{"formula": "AuGaPo2", "sg": "I-42d", "xc": "r2SCAN+rVV10", "volume [Å³/atom]": 33}
{"formula": "Ba2Ca2Ni3C5", "sg": "C2/m", "xc": "r²SCAN", "volume [Å³/atom]": 18}
{"formula": "DyHgSn", "sg": "P63/mmc", "xc": "r²SCAN", "volume [Å³/atom]": 26}
{"formula": "PbThTe", "sg": "I4/mmm", "xc": "PBEsol", "volume [Å³/atom]": 30}
{"formula": "ordered Cd0.5Zn0.5SiAs2", "sg": "P222_1", "xc": "HSE06", "volume [Å³/atom]": 23}
{"formula": "K2Hg3Se4", "sg": "Ibam", "xc": "r2SCAN+rVV10", "volume [Å³/atom]": 29}
{"formula": "ScWTcOs", "sg": "F-43m", "xc": "r²SCAN", "volume [Å³/atom]": 16}
{"formula": "CsTaSeF4", "sg": "Ama2", "xc": "r2SCAN+rVV10", "volume [Å³/atom]": 23}
{"formula": "Li2BiInS4", "sg": "C2/c", "xc": "r²SCAN", "volume [Å³/atom]": 20}
{"formula": "Ge3Te2Br2", "sg": "R-3m", "xc": "r2SCAN+rVV10", "volume [Å³/atom]": 28}
{"formula": "MnRu2P", "sg": "Fm-3m", "xc": "r²SCAN", "volume [Å³/atom]": 13}
{"formula": "BeAs2O6", "sg": "P-31m", "xc": "r²SCAN", "volume [Å³/atom]": 9}
{"formula": "defect chalcopyrite CdAl2S4", "observed": "volume = 22.82 Å³/atom (diffraction)", "xc": "HSE06", "volume [Å³/atom]": 23}
{"formula": "Na4TlSe", "sg": "Cmcm", "case": "non-spin-polarized", "xc": "r2SCAN+rVV10", "volume [Å³/atom]": 26}
{"formula": "HBO2", "sg": "R3", "observed": "HBO2 (P21/c): volume = 8.88 Å³/atom (diffraction)", "xc": "PBEsol", "volume [Å³/atom]": 7}
{"formula": "AlICl4", "sg": "C2/c", "xc": "r2SCAN+D4", "volume [Å³/atom]": 32}